Calculated properties

orthorhombic NpYLiS4 (space group Imma, #74) was studied in r2SCAN+rVV10, where its E_f equals -1.97 eV per atom.
Within DFT (r2SCAN), MgZn5Ga2 (space group Immm) is found to have a hyperbolic bandwidth of 0.00 eV and an avg. Im ε_inter for λ from 800 to 2500 nm of 53.
Within DFT (r2SCAN), MnCu5Au4 (space group C2/m) is found to have a worst-axis resistivity scaling figure of merit ρ0 × λ of 13.9 ×10⁻¹⁶ Ω m².
Within DFT (r2SCAN), tetragonal Bi2Pd2HfMg (space group I-42d, #122) is found to have a ratio of absorption cross-section to particle volume for a small sphere suspended in water at wavelengths of 400 to 700 nm of 8.9 μm²/μm³ and a ratio of absorption cross-section to particle volume for a small sphere suspended in water at wavelengths of 700 to 1350 nm of 2.8 μm²/μm³.
hexagonal OsTiP (space group P-62m, #189) was studied in DFT (r2SCAN), where its absorptive part of the interband relative permittivity at 0.5 eV equals 39, its absorptive part of the interband relative permittivity at 0.75 eV equals 44, its absorptive part of the interband relative permittivity at 1 eV equals 27, its absorptive part of the interband relative permittivity at 1.25 eV equals 22, its absorptive part of the interband relative permittivity at 1.5 eV equals 24 and its absorptive part of the interband relative permittivity at 2 eV equals 23.
triclinic C14H15NO2 (space group P-1, #2) was studied in r2SCAN+rVV10, where its mean atomic volume equals 8.4 A^3/atom. Experiment gives it a volume of 8.68 Å³/atom (293 K, diffraction).
Within DFT (r2SCAN), tetragonal SnTcHf (space group I4/mmm, #139) is found to have a mean Bader charge on hafnium atoms of 1.48 e, a mean Bader charge on technetium atoms of -0.83 e and a mean Bader charge on tin atoms of -0.65 e.
Within r2SCAN+U+rVV10, rhombohedral Mn3K2Br2Cl6 (space group R-3m, #166) is found to have a VB1–VB2 splitting in the spin channel of the VBM of 0.00 eV.
triclinic C8H12F6N3P (space group P-1, #2) was studied in r2SCAN+rVV10 shifted to the HSE06 gap, where its RI at 589 nm (vibration direction 28° from a) equals 1.52, its refractive index n for 589 nm light polarised at 35° to the c axis equals 1.57 and its refractive index n at 55° from [010] (λ = 589 nm) equals 1.62.
hexagonal ZrAl2Er2Ba5O13 (space group P63/mmc, #194) was studied in DFT (r2SCAN), where its electron band mass equals 1.00 m_0.
Within DFT (r2SCAN), tetragonal In4PtNi (space group P4/mmm, #123) is found to have an absorptive part of the interband relative permittivity at 0.5 eV of 57, an absorptive part of the interband relative permittivity at 0.75 eV of 33, an absorptive part of the interband relative permittivity at 1 eV of 17, an absorptive part of the interband relative permittivity at 1.25 eV of 8.8, an absorptive part of the interband relative permittivity at 1.5 eV of 6.7 and an absorptive part of the interband relative permittivity at 2 eV of 11.
monoclinic BeCaB2O5 (space group P21/c, #14) was studied in DFT (r2SCAN), where its mean Bader charge on calcium atoms equals 1.65 e, its mean Bader charge on beryllium atoms equals 1.75 e, its mean Bader charge on boron atoms equals 2.42 e and its mean Bader charge on oxygen atoms equals -1.65 e.
tetragonal Ga2GeTe (space group I-42d, #122) was studied in r2SCAN+rVV10, where its principal component of the electric field gradient at the gallium site equals -13.6 ×10²¹ V/m², its Ga-site field-gradient asymmetry parameter equals 0.48, its absolute value of eQV_zz/h at the gallium nucleus equals 56.3 MHz, its frequency of the uppermost Ga NQR line equals 29.2 MHz, its principal component of the electric field gradient at the germanium site equals -0.58 ×10²¹ V/m² and its Ge-site field-gradient asymmetry parameter equals 0.00.
orthorhombic HPOF2 (space group Pbca, #61) was studied in r2SCAN+rVV10 shifted to the HSE06 gap, where its static refractive index n(0) equals 1.45, its ε∞ equals 2.11, its index of refraction at 589 nm equals 1.46, its birefringence in the long-wavelength limit equals 0.013, its optical birefringence at 589 nm equals 0.014 and its V-number equals 80.
Within r2SCAN+rVV10, monoclinic Ag2BaSe2 (space group C2/c, #15) is found to have a principal component of the electric field gradient at the silver site of 12.9 ×10²¹ V/m², an Ag-site field-gradient asymmetry parameter of 0.73, a principal component of the electric field gradient at the barium site of -4.77 ×10²¹ V/m², a Ba-site field-gradient asymmetry parameter of 0.47, an absolute value of eQV_zz/h at the barium nucleus of 27.2 MHz and a frequency of the uppermost Ba NQR line of 14.1 MHz.
Within DFT (r2SCAN), hexagonal Sn3Ti10Sb3 (space group P-62m, #189) is found to have a minimum Ti–Ti interatomic distance of 2.67 Å, a dNN(Ti–Sn) of 2.72 Å and a dNN(Ti–Sb) of 2.78 Å.